Li4PbMnO6 (C2/c), temperature: 300 / Boltzmann equation in the hybrid HSE06 / HSE06 average phonon linewidth-to-frequency ratio at room temperature 8.5 %
CuSnF₆ (P1̄) / r2SCAN+U / V/N 13.1 Å3/atom; vs measured: volume = 13.44 Å³/atom (diffraction)
Nb₈RhSi₂Sb₄ (I4̄2m) / r2SCAN / width of the hyperbolic energy window 0.00 eV / chroma 4 / CIE 1976 lightness (L*) 78 / a* 2 / CIE b* 3 / lowest of the three principal plasma energies 2.76 eV
ThCr2Si2-type SmNi₂As₂ / r2SCAN (remark: 4f moments left out) / magnetic moment 0.00 Bohr magnetons per atom
MnCo₂Al₄(0001) surface (R3̄m) / r2SCAN / surface energy per unit area 1.92 J/m^2
CaPdIn (P6̄2m), spin-orbit: if heavy / anisotropic Eliashberg theory in r2SCAN / Tc (anisotropic Eliashberg, r2SCAN, any SOC correction included) 0.9 K
Hf2ZrGaC (Cmcm), (041) surface / r2SCAN / surface energy per unit area 2.31 J/m^2
CaTi₂Rh₃ (P4/mmm) / r2SCAN / calculated bandgap 0.00 eV
Sm₂TlTe(111) surface (Fm3̄m) / r2SCAN / surface energy per unit area 0.44 J/m^2
wurtsalt ZnZrN₂ (P3m1) / an optimally tuned hybrid (PBE-based) / short-range HFX fraction αSR (tuned) 16.8 % / mean-square spread of the Wannier orbital chosen for optimal tuning 1.87 Å²
CaCuO₂ (P4/mmm) / r2SCAN+U / crystal density 4.82 g/cm³ / E_compound − E_competing phases 13 meV/atom
Be₂PN₃ (Cmc2₁) / r2SCAN (remark: without LO-TO splitting) / maximum zone-center phonon frequency (no LO-TO splitting) 1026 cm-1
CaHf₃N₄ (P6₃/mmc) / G0W0 from r2SCAN / hot-electron lifetime at 2 eV (G0W0) 6.6 fs / G0W0 electron inelastic mean free path at 2 eV 4.1 nm / G0W0 electron inelastic mean free path at 5 eV 0.8 nm / inelastic lifetime τ of 2 eV holes in the G0W0 approximation 4.9 fs / inelastic scattering length of holes at 2 eV in the G0W0 approximation 2.4 nm
Ti₄SnN₃(101̄0) surface (P6₃/mmc) / r2SCAN / surface energy per unit area 1.59 J/m^2
spinel ZnCr₂O₄ / r2SCAN+U / maximum local magnetic moment 2.44 μB / magnetic polarization J 0.00 T / energy gain of the FM state over the most stable alternative spin configuration -25 meV per magnetic atom
ε-TiO / r2SCAN+DMFT at 600 K with no U on the anions / DMFT optical spectral weight below 0.5 eV relative to band theory 82 % / DMFT luminous transmittance of a 10 nm thick metallic film 19 % / flat-surface solar absorptivity calculated by DMFT 44.8 % / absorption coefficient at a wavelength of 5000 nm from dynamical mean-field theory 11.0 per μm / DMFT-calculated reflectivity R at λ = 5000 nm 69 % / PM-phase bandgap Eg in the DMFT calculation of optical spectra 0.0 eV